1. VZrN₂Cl (space group F222): DFT-PBEsol largest spin moment on one atom 1.212 μB
2. Ag₃AuCu₂Sn₂ (space group Amm2), at 5 GPa: DFT-PBEsol volume 16.2 Å³/atom
3. Nb₄GeC₃ (space group P-43m): DFT (LDA) formation energy 0.21 eV/atom
4. MnNbAs₂ (space group P-3m1): MACE-MPA-0 (machine-learned potential) volume 16.9 Å³/atom
5. InNbO₂S₂ (space group P2₁), biaxially strained by -0.8% in the (001) plane: DFT-PBEsol calculated smallest direct gap 1.706 eV
6. HfZrN2F2 (space group P-4m2), +3% uniaxial strain along [110]: GW (G0W0@PBE) calculated band gap 4.45 eV
7. Cu₂Co₂AsSb (space group P4mm), +1.5% uniaxial deformation along [110]: DFT-PBE volume 14.7 Å³/atom
8. BiSb₃S₂Te₄ (space group Cm): PET-MAD-S 1.6+D3(BJ) (machine-learned potential) bulk modulus 32 GPa
9. TiTaAl₆ (space group C2/m), +2% biaxial strain in (001), no Poisson relaxation: DFT-PBEsol density of states within about 0.2 eV of the Fermi level 0.311 states/eV per atom, energy relative to the unstrained cell 10.98 meV/atom, mean in-plane stress, positive in tension 5.506 GPa
10. Sn₄S₅Se₃ (space group Cm), biaxially strained by -1.6% in the (001) plane: DFT-PBEsol volume 23.7 Å³/atom
11. Sr7NiPt2O12 (space group R32): PBE+U volume 14.7 Å³/atom
12. 2H-WS2 (space group P63/mmc): GLLB-SC calculated smallest direct gap 2.060 eV [observed: smallest direct gap = 1.97 eV (roughly, as the A exciton's energy, at an unstated temperature, by spectroscopic ellipsometry, on exfoliated multilayer flakes)]
13. PbCdSe2 (space group P4mm): rev-vdW-DF2 density 7.144 g/cm³, mean distance to the nearest neighbour 2.795 Å, lattice constant a 5.302 Å, lattice constant c 3.949 Å, mean distance from the Pb site to its 4 nearest neighbours 3.075 Å
14. TiSi2C2Sn (space group P3m1): DFT-r2SCAN (remark: doubtful: it includes the strain energy of another functional's geometry) formation energy 0.44 eV/atom
15. LiSbTe₂ (space group R3m): DFT-PBE formation energy -0.35 eV/atom
16. TaNb₅N₆ (space group P-6m2), at 5 GPa: DFT-PBE lattice constant a 2.966 Å, lattice constant c 16.64 Å, density 9.560 g/cm³, mean distance to the nearest neighbour 2.201 Å, shortest distance from Nb to its first shell of neighbours 2.199 Å, longest distance from Nb to its first shell of neighbours 2.212 Å
17. Ga8SnGeO16 (space group P-1), -2% biaxial strain in the (010) plane: PBEsol+D3 electron effective mass 0.26 m_e
18. Hf₂Zr₂N₃ (space group R3m): PET-OMAD-S (machine-learned potential) (remark: without LO-TO splitting) highest zone-center phonon 589 cm-1
19. SnGe₄Pb (space group P2₁): MACE-MPA-0 (machine-learned potential) bulk modulus 49 GPa
20. TiTaRu₂ (space group P4/mmm), biaxially strained by -1% in the (001) plane: DFT-PBEsol mean Fermi velocity 3.592 10⁵ m/s, energy relative to the unstrained cell 2.997 meV/atom, mean in-plane stress, positive in tension -3.327 GPa
21. M'-LuTaO4 (space group P2/c): DFT-r2SCAN density 9.714 g/cm³, mean distance to the nearest neighbour 1.972 Å, lattice constant a 5.067 Å, lattice constant b 5.427 Å, lattice constant c 5.250 Å, β of the conventional cell 96.10 ° [observed: a = 5.237, b = 5.424, c = 5.058 Å (M'-type fergusonite, P2/a, ceramic, P2/a setting, powder XRD, on the paper's own axes); LuTaO4 (phase not stated): density = 9.75 g/cm³]
22. ZrWS₂Se₂, isolated sheet: GFN1-xTB (tight binding) density of states within about 0.2 eV of the Fermi level 0.962 states/eV per atom
23. GaP: GFN1-xTB (tight binding) volume 22.5 Å³/atom [observed: volume = 20.24 Å³/atom (diffraction)]
24. K₂OsCl₅Br (space group I4mm), biaxially strained by +3% in the (001) plane: DFT-PBE density of states within about 0.2 eV of the Fermi level 0.645 states/eV per atom, spin polarisation near the Fermi level -99.97 %, largest spin moment on one atom 1.457 μB, energy relative to the unstrained cell 2.202 meV/atom, mean in-plane stress, positive in tension 0.417 GPa